Ti2IrPtNi2Zn2 (P-4m2, #115) | HSE06 | density of states N(E) averaged over approximately EF ± 0.2 eV 0.419 states/eV per atom
L10 NiPt (P4/mmm), +3% shear strain between [001] and [100] | r2SCAN | density of states N(E) averaged over approximately EF ± 0.2 eV 1.000 states/eV per atom | average vF 4.095 10⁵ m/s | spin polarisation of the electronic states near the Fermi level -62.13 % | maximum spin magnetic moment on a single atom 0.948 μB | strain energy per atom 5.045 meV per atom | shear stress σs 4.110 GPa; vs experiment: unstrained Ni0.5Pt0.5 (alloy, Fm-3m): ordered moment 0.28 μB (for Ni, magnetic diffuse neutron scattering)
MnAlB (C2/m, #12), (001)-plane biaxial strain: +2.4% | PBEsol | density of states N(E) averaged over approximately EF ± 0.2 eV 0.275 states/eV per atom | strain energy per atom 12.76 meV per atom | mean in-plane normal stress in the tension-positive convention 7.915 GPa
WMoPd4 (P4/mmm, #123), shear strain of +3% between the [001] and [110] directions | r2SCAN | density of states N(E) averaged over approximately EF ± 0.2 eV 0.718 states/eV per atom | strain energy per atom 4.762 meV per atom | shear stress σs 3.380 GPa
IrPd5Si3 (I-4m2) | HISS | density of states N(E) averaged over approximately EF ± 0.2 eV 0.231 states/eV per atom
MoSi4C5 (R3m), +0.5% biaxial strain in the (0001) plane | LDA | density of states N(E) averaged over approximately EF ± 0.2 eV 0.134 states/eV per atom
Zr2WGe2 (P4/mbm, #127) | PBEsol | density of states N(E) averaged over approximately EF ± 0.2 eV 0.298 states/eV per atom
Sc4Au3Zn (P4/mmm) | HSE06 | density of states N(E) averaged over approximately EF ± 0.2 eV 0.425 states/eV per atom